Computed values

We ran DFT (PBEsol) on NbWSi2C4 [P3m1] and found that its average DOS within approximately ±0.2 eV of the Fermi level is 0.352 states/eV per atom, its Voigt–Reuss–Hill shear modulus is 54.18 GPa, its Hill-averaged Young's modulus is 150.3 GPa, its second-order elastic constant C11 is 366.1 GPa, its second-order elastic constant C12 is 125.1 GPa and its second-order elastic constant C13 is 140.9 GPa. When TaW7 [#123] is calculated with GFN1-xTB (tight binding) (remark: without LO-TO splitting), the maximum zone-center phonon frequency (no LO-TO splitting) is 251 1/cm. We ran PET-MAD-S 1.6 (machine-learned potential) on CaPdZnGe [#160] and found that its second-order elastic constant C44 is 19.06 GPa, its νH is 0.332, its longitudinal wave speed cL in a polycrystal is 4.177 km/s, its polycrystalline transverse sound velocity is 2.096 km/s and its Debye temperature derived from elastic moduli is 255.4 K. When GeH2 [#96] is calculated with rVV10, the mass density is 3.147 g cm⁻³, the mean nearest-neighbor separation is 1.676 Å, the a is 4.552 Å, the cell parameter along the c axis is 7.605 Å and the mean radius of the first coordination shell around the hydrogen site is 1.676 Å. When PbCdSe2 [#166] (+2% [0001] uniaxial strain, lateral dimensions fixed) is calculated with HSE06 hybrid DFT, the calculated lowest direct band-gap energy E_dir is 1.362 eV. When Nb3CN2 [#8] is calculated with PET-OMAD-S (machine-learned potential), the ΔHf is -1.03 eV/atom. We ran r2SCAN meta-GGA on Li2ScTlS2Se2 [#1] (under uniaxial strain of -1.5% in the [010] direction) and found that its volume is 25.0 Å³/atom. When Pd3InSnBi [R3] is calculated with MACE-MPA-0 (machine-learned potential), the second-order elastic constant C44 is 26.70 GPa, the νH is 0.440, the longitudinal wave speed cL in a polycrystal is 2.821 km/s, the polycrystalline transverse sound velocity is 0.923 km/s and the Debye temperature derived from elastic moduli is 113.3 K. When HfZrSe3Te [P3m1] is calculated with r2SCAN+rVV10, the average DOS within approximately ±0.2 eV of the Fermi level is 0.139 states/eV per atom. When Cs2CoCl6 [#225] is calculated with r2SCAN meta-GGA (remark: doubtful: the cells may be in different spin or electronic states, so their differences needn't come from the stated change), the highest phonon frequency at q = 0 for the cell used in the calculation is 314.9 1/cm. When GaVO4 [#82] (pressurized to 4 GPa) is calculated with HSE06 hybrid DFT, the calculated bandgap energy is 4.99 eV. When CuAu-I-type IrMn (under uniaxial strain of +0.75% in the [001] direction) is calculated with r2SCAN meta-GGA, the a is 2.755 Å, the cell parameter along the c axis is 3.609 Å, the mass density is 14.99 g cm⁻³, the mean nearest-neighbor separation is 2.655 Å, the shortest Mn–neighbor distance in the first coordination shell is 2.655 Å and the distance from manganese to the furthest atom in its first coordination sphere is 2.755 Å. Measurements on unstrained IrMn (P4/mmm) find a = 2.726, c = 3.643 Å (diffraction). We ran HSE06 hybrid DFT on TiNbSiC [P-3m1] and found that its ΔHf is -0.79 eV/atom. We ran r2SCAN meta-GGA on Mg3TiRh4 [#166] and found that its electrical resistivity at 300 K is 6.6 uOhm cm. We ran rSCAN on Ba3Mg2CdO6 [C2] and found that its effective mass of electrons is 0.46 mₑ. We ran DFT-LDA on Na2SnMg2Te4 [#12] and found that its effective mass of electrons is 0.68 mₑ. When ordered Rb0.5K0.5BrF [#63] (+1.5% (100) biaxial strain) is calculated with HISS, the calculated bandgap energy is 3.98 eV. When Ba2ZrPdO6 [#225] is calculated with DFT (PBEsol) (remark: without LO-TO splitting), the maximum zone-center phonon frequency (no LO-TO splitting) is 755 1/cm. When MgHg2Zn3Se6 [#156] is calculated with DFT-LDA (remark: doubtful: the gap is so narrow that the bands may be crossed or inverted), the calculated bandgap energy is 0.14 eV. When B2 RuAl (+1% (110) biaxial strain) is calculated with r2SCAN-L, the calculated bandgap energy is 0.00 eV. In experiments on unstrained RuAl (Pm-3m), the band gap is 0 eV (metallic, no gap). When Fe9AlZn2 [#164] is calculated with DFT-LDA, the average DOS within approximately ±0.4 eV of the Fermi level is 0.979 states/eV per atom, the degree of spin polarisation around EF is -10.81 % and the largest single-site spin moment (m_max) is 2.264 Bohr magnetons. We ran B3LYP on γ-CuI [#216] and found that its calculated bandgap energy is 2.96 eV. Experimentally, it has a band gap of 3.1 eV (approximate value). We ran N12-SX on HfTi2Ag3 [#123] (using the HfTi2Zn3 cell parameters) and found that its net magnetization is 0.37 Bohr magnetons per atom. We ran HSE06+D3(BJ) on LiS8 [#2] (pressurized to 3 GPa) and found that its average DOS within approximately ±0.2 eV of the Fermi level is 0.191 states/eV per atom. When ordered In0.6Ga0.4P0.4Sb0.6 [#160] (under uniaxial strain of -0.5% in the [0001] direction) is calculated with DFT (PBEsol), the lowest optical phonon frequency at Γ (imaginary shown as negative) is 26.60 1/cm. We ran r2SCAN meta-GGA on Y2PtAg [#225] and found that its volume is 22.2 Å³/atom. We ran DFT-LDA on ordered Mg0.25Zn0.25Cd0.5S0.5Se0.5 [#6] and found that its volume is 23.9 Å³/atom. We ran DSH on Ga2O3 [#60] and found that its calculated lowest direct band-gap energy E_dir is 5.645 eV. Experimentally, Ga2O3 (β, C2/m) has a smallest direct gap of 4.9 eV (ARPES). When InGaZnO4 [R3m] is calculated with PBEsol+D3, the calculated lowest direct band-gap energy E_dir is 1.248 eV. Experimentally, InGaZnO4 (R-3m) has a band gap of 3.27 eV (powder, optical gap). We ran r2SCAN meta-GGA on TiFe2Co2Au [#44] (+2% (001) biaxial strain) (remark: doubtful) and found that its calculated bandgap energy is 0.00 eV. When In2AlNAs2 [#119] is calculated with r2SCAN meta-GGA, the a is 3.962 Å, the cell parameter along the c axis is 16.66 Å, the mass density is 5.342 g cm⁻³, the mean nearest-neighbor separation is 2.345 Å, the shortest N–neighbor distance in the first coordination shell is 2.259 Å and the distance from nitrogen to the furthest atom in its first coordination sphere is 2.259 Å. When Ba2AlNbO6 [#225] is calculated with DFT (PBEsol) (remark: doubtful), the effective mass of electrons is 0.96 mₑ.